With PBE, we obtain for a neutral aluminum-on-indium antisite (Al_In) in AlCu₂InO₄ in P-3m1, trigonal (32-atom cell, chemical potentials of the pure elements) (remark: doubtful: it includes the strain energy of another functional's geometry) a defect formation enthalpy ΔHf of -4.51 eV.

Calculations on a (11-20)-oriented Hg₃S₂Te surface in P3m1, trigonal (8.8 Å thin film) with PBEsol yield an ionization potential (IP) of 5.30 eV.

With PBE, we obtain for a 2D form of GeS₄Sn an ionization potential (IP) of 6.47 eV.

Calculations on a (0001)-oriented Fe₃Ni₂ surface in R-3m, rhombohedral (12.1 Å thin film) with vdW-DF2 yield a workfunction of 3.65 eV.

With PBE, we obtain for cubic Sn₃Y (remark: doubtful: it includes the strain energy of another functional's geometry) a formation energy per atom of -0.42 eV atom⁻¹. When it is measured, the formation enthalpy is -209.2 kJ/mol (calorimetry).

Calculations on a (110)-oriented zinc-blende cadmium(II) selenide surface in F-43m, cubic (8.6 Å thin film) with PBEsol yield an ionization potential (IP) of 5.72 eV. In experiments on CdSe (phase not stated), the ionisation energy is 6.62 eV (single crystal, (110) face, 1x1 surface).

With r²SCAN, we obtain for tetragonal ZrOS in P4/nmm a mean atomic volume of 13.8 Å³ per atom. Experimentally, ZrOS (P213) has a volume of 15.40 Å³/atom (diffraction).

Calculations on a neutral tin-on-sulfur antisite (Sn_S) (next to 1 Sn) in S₃SnSr in Pnma, orthorhombic (40-atom cell, chemical potentials of the pure elements) with r²SCAN yield a defect formation enthalpy ΔHf of 3.86 eV.

With PBEsol, we obtain for a film with its surfaces parallel to the (001) planes of HfSi₂Zr (approximately 12 Å thick, indexed in the unit cell of the ordered structure) a workfunction of 3.25 eV.

Calculations on a (100)-oriented AsBaFe₂P surface in I4mm, tetragonal (7.7 Å thin film) with LDA (remark: doubtful) yield an electronic density of states near the Fermi level (within about 0.2 eV) of 1.464 states/eV per atom.

With PBE, we obtain for CoNiSi2 in P21 a mean atomic volume of 11.1 Å³ per atom.

With RPBE, we obtain for a (10-10)-oriented AlGa₃In₂N₆ surface in P31m, trigonal (14.8 Å thin film) an electron affinity χ of 3.92 eV.